DFT results

* zinc-blende HgTe, -1% biaxial strain in the (110) plane: r²SCAN-L mean atomic volume 36 Å^3/atom [measured: unstrained HgTe (F-43m): volume 33.50 Å³/atom (diffraction)]
* CoCu (space group P3m1, No. 156), at 2 GPa: MACE-MPA-0 (machine-learned potential) mean atomic volume 11 Å^3/atom
* ZrIrGa5 (space group P4/mmm, No. 123), +1% biaxial strain in the (001) plane: r²SCAN mean atomic volume 17 Å^3/atom
* PdTl6 (space group P4/mmm, No. 123): HSE12s+SOC mean atomic volume 28 Å^3/atom